Simulation summary

[DFT-PBEsol] HfZnO3 [R3c, rhombohedral]: atomic volume = 11.5 Å³ per atom
[DFT-PBEsol] ordered In0.4Al0.6Sb [Imm2, orthorhombic]: atomic volume = 31.3 Å³ per atom
[MACE-MPA-0 (machine-learned potential)] BeGeAs2 [R3m, rhombohedral]: atomic volume = 20.3 Å³ per atom
[Tersoff (force field)] ordered Si0.375Ge0.625 [Cm, monoclinic]: atomic volume = 22.8 Å³ per atom
[DFT-PBEsol] Mo2Ta [Cmcm, orthorhombic]: atomic volume = 16.0 Å³ per atom
[PET-MAD-S 1.6 (machine-learned potential)] Ta2O5 [Cmmm]: atomic volume = 13.8 Å³ per atom; vs measured: Ta2O5 (Pmmm): volume = 12.73 Å³/atom (diffraction)
[DFT-r2SCAN] ordered Mg0.5Zn0.5O [Pm, monoclinic]: atomic volume = 11.8 Å³ per atom
[EAM (force field)] Ni2CoFe [Pmmm, orthorhombic]: atomic volume = 11.1 Å³ per atom
[MACE-MPA-0 (machine-learned potential)] NiCo2VSi2 [Pmn21, orthorhombic]: atomic volume = 11.5 Å³ per atom
[DFT-PBEsol] ordered Cd0.5Hg0.5Te [Pmc21, orthorhombic]: atomic volume = 34.6 Å³ per atom
[DFT-PBE] ordered In0.5Ga0.5N [Pmc21, orthorhombic]: atomic volume = 13.8 Å³ per atom
[PET-OMAD-S+D3(BJ) (machine-learned potential)] BiSbSeTe2 [Pm, monoclinic]: atomic volume = 28.8 Å³ per atom